Q: What does PET-MAD-S 1.6 (machine-learned potential) give for cubic zinc monoselenide (-3% biaxial strain in the (001) plane)?
A: The E(ε) − E(0) is 10.88 meV/atom and the ⟨σ_∥⟩ (tension positive) is -2.631 GPa.

Q: What does DFT-PBE give for BaSrZr2O6 (space group Fm-3m, #225) (+1.6% biaxial strain in the (111) plane, other dimensions held)?
A: The computed energy band gap is 3.07 eV.

Q: What does DFT-r2SCAN give for Ag9In2Bi (space group P2/m, #10)?
A: The formation enthalpy is 0.01 eV per atom.

Task: estimate the DFT-PBEsol result for Pd2ZnBi (space group Fm-3m).
Answer: density of states within about 0.2 eV of the Fermi energy 0.285 states/eV per atom, average Fermi velocity 7.904 10⁵ m/s, modulus of rigidity (Hill average) 10.71 GPa, Young's modulus E in the Hill approximation 31.24 GPa, elastic stiffness constant C11 142.7 GPa and elastic stiffness constant C12 118.3 GPa

Q: What does PET-OMAD-S (machine-learned potential) give for W4Mo (space group R-3m, #166) (+2% biaxial strain in the (0001) plane)?
A: The E(ε) − E(0) is 17.38 meV/atom and the ⟨σ_∥⟩ (tension positive) is 8.823 GPa.

Q: What does DFT-HSE06 give for wurtzite indium monoarsenide?
A: The computed energy band gap is 0.50 eV.
In the lab, InAs (wurtzite, P63mc) shows a band gap of 0.48 eV (nanostructure, 10 K, polarized photocurrent spectroscopy).

Task: estimate the DFT-PBEsol result for YLuAl2O6 (space group P-3m1) (-1.2% biaxial strain in the (0001) plane).
Answer: lattice parameter a 3.357 Å, c-axis lattice parameter 11.52 Å, mass density 6.114 g/cm³, mean NN distance 1.925 Å, smallest first-neighbour distance of lutetium 2.188 Å and distance from Lu to its farthest first-shell neighbor 2.188 Å

Q: What does EAM (force field) give for PdFe2 (space group P6_3/mmc, #194) (remark: without LO-TO splitting)?
A: The highest phonon wavenumber at q = 0 (without LO–TO splitting) is 255 cm⁻¹.

Q: What does AM05 give for alpha-CsSnI3 (space group Pm-3m)?
A: The formation enthalpy is -1.26 eV per atom.

Task: estimate the PBE+D3(BJ) result for HfSn4S10 (space group P-3m1, #164).
Answer: average electron effective mass 0.51 m_0

Q: What does PBE+D3(BJ) give for Nb2Se3Te (space group P3m1, #156) (+1% biaxial strain in the (0001) plane)?
A: The out-of-plane strain ε_⊥ for the (0001) orientation is -0.495 %.

Task: estimate the GFN1-xTB (tight binding) result for β-Ga2O3 (space group C2/m) (+1% uniaxial strain along [010]).
Answer: E(ε) − E(0) 0.527 meV/atom and uniaxial stress σ (positive in tension) 1.507 GPa

Task: estimate the DFT-PBEsol result for layered perovskite SRO214 (-3% biaxial strain in the (001) plane).
Answer: out-of-plane strain ε_⊥ for the (001) orientation 1.703 %

Q: What does HSE03 give for zirconium(IV) oxide (ZrO2) (space group Pca2_1, #29)?
A: The computed direct band gap is 5.408 eV.
Experimentally, ZrO2 (monoclinic, P21/c) has a smallest direct gap of 5.3 eV (electron energy loss spectroscopy).

Task: estimate the rVV10 result for C15 MgZn2 (space group Fd-3m, #227) (remark: without LO-TO splitting).
Answer: highest phonon wavenumber at q = 0 (without LO–TO splitting) 264 cm⁻¹

Q: What does HSE06@PBE give for a 2D form of BiSbTe3 (-0.75% uniaxial strain in its plane, at right angles to a shortest lattice vector)?
A: The computed direct band gap is 1.370 eV.

Q: What does DFT (LDA) give for NaCl-type barium monotelluride?
A: The average ε_∞ is 6.571, the long-wavelength index of refraction (isotropic average) is 2.563 and the Δn (n_e − n_o) is 0.000.
Experiment gives BaTe (Fm-3m) an electronic permittivity of 5.3 (rock-salt) and a refractive index of 2.44 (at 589 nm).

Q: What does PET-MAD-S 1.6 (machine-learned potential) give for Cs2Pb2Cl3IBr2 (space group Pmm2, #25) (+2% biaxial strain in the (001) plane)?
A: The E(ε) − E(0) is 4.327 meV/atom and the ⟨σ_∥⟩ (tension positive) is 0.836 GPa.

Task: estimate the DFT-PBE result for BaAlSiH (space group P3m1, #156) (+0.5% biaxial strain in the (0001) plane) (remark: doubtful).
Answer: average ε_∞ 14.34 and long-wavelength index of refraction (isotropic average) 3.787

Q: What does DFT-PBE give for Pb2AlTaO6 (space group P4/mmm) (+1% biaxial strain in the (001) plane) (remark: without LO-TO splitting)?
A: The highest phonon wavenumber at q = 0 (without LO–TO splitting) is 721 cm⁻¹.

Q: What does revPBE+D3(BJ)-ATM give for scandium orthoarsenate (ScAsO4) (space group I-4, #82)?
A: The modulus of rigidity (Hill average) is 5.88 GPa, the Young's modulus E in the Hill approximation is 14.80 GPa, the elastic stiffness constant C11 is 22.15 GPa, the elastic stiffness constant C12 is -3.00 GPa and the elastic stiffness constant C13 is 8.57 GPa.

Task: estimate the DFT-r2SCAN result for Ba2ZrTiO6 (space group P4mm, #99) (remark: doubtful).
Answer: computed energy band gap 2.22 eV
Measurements on Ba2ZrTiO6 (alloy, Pm-3m) find a band gap of 3.3 eV (diffuse reflectance).

Task: estimate the SevenNet-0 (machine-learned potential) result for CdZnSnO4 (space group Imma) (remark: without LO-TO splitting).
Answer: highest phonon wavenumber at q = 0 (without LO–TO splitting) 564 cm⁻¹

Q: What does DFT-PBEsol give for edgarbaileyite (Hg6Si2O7) (-0.5% uniaxial strain along [010])?
A: The average electron effective mass is 0.44 m_0.